Formula  Space group  Theory  Volume [Å³/atom]  experiment
Zr2Co6B  Fm-3m  r²SCAN  12  -
Bi2 Ca2 Mg1  Pm  r2SCAN+rVV10  31  -
Ba2PbBiO6  R-3  r2SCAN+rVV10  16  -
Cs2InBi  I41cd  r2SCAN+rVV10  46  -
Li1 O3 V1  R-3  r2SCAN+rVV10  10  -
L12 LaPb3  Pm-3m  r²SCAN  30  volume 29.52 Å³/atom (diffraction)
(O2)SbF6  C2/m  r2SCAN+rVV10  15  -
Ga3AlSe4  P3m1  r²SCAN  26  -
Fe2NiH  I4mm  r²SCAN  9  -
Be1 Mo1 O4  P3121  r²SCAN  14  -
Ge4 O4 Se5 Si1 Te1  C2221  r²SCAN  29  -
cubic YSn3  -  r²SCAN  26  -
Ta  P6/mmm  r²SCAN  19  Ta (P-421m): volume 18.41 Å³/atom (diffraction)
As1 K2 Li1 O4  P21/c  GGA-PBEsol  16  -
Bi1 F16 Na2 Nb3 O4 Ti1  P1  r2SCANh  15  -
Cu3 Si1 Te3  P-31m  r²SCAN  24  -